Calculated properties

crystal	symmetry	case	method	result	experiment
TiMoN2	R-3m, no. 166	-	MACE-MPA-0 (machine-learned potential)	lowest q = 0 optical phonon frequency ν_opt (minus sign if imaginary) -118.7 cm^-1	-
ordered PbGe2.5Si2.5	P3m1, no. 156	-	PET-OMat-S (machine-learned potential)	C44 27.67 GPa; VRH Poisson's ratio 0.263; polycrystalline longitudinal elastic wave velocity v_l 4.401 km s⁻¹; aggregate shear-wave velocity V_S 2.496 km s⁻¹; Debye temperature Θ_D from the average sound velocity 282.4 K	-
LaMnSi2	Cmcm, no. 63	(010) biaxial strain, ε = +2%	r2SCAN	total magnetic moment per atom 0.77 μ_B/atom	unstrained LaMnSi2 (Cmcm): saturation moment per atom 0.45 μB (powder, 4.2 K, magnetisation extrapolated to infinite field)
Pb6SeTe5	C2/m, no. 12	(100) biaxial strain, ε = +2.4%	GFN1-xTB (tight binding)	strain-induced change in total energy 7.751 meV per atom; average in-plane stress (σ_xx + σ_yy)/2 (tensile > 0) 1.774 GPa	-
Ruddlesden-Popper strontium orthostannate	I4/mmm, no. 139	(100) biaxial strain, ε = -2%	PBEsol	V/N 14.3 Å³ per atom	-
zinc selenide (ZnSe)	P63mc, no. 186	using the ZnS cell parameters	r2SCAN	theoretical energy band gap 2.72 eV	unstrained ZnSe (wurtzite, P63mc): band gap 2.8 eV (0 K, direct)
MnFeNi6	Fm-3m, no. 225	-	MEAM (force field)	K_0 178 GPa	-
In4GaN3As2	R3m, no. 160	P = 20 GPa	PBE	V/N 15.9 Å³ per atom	-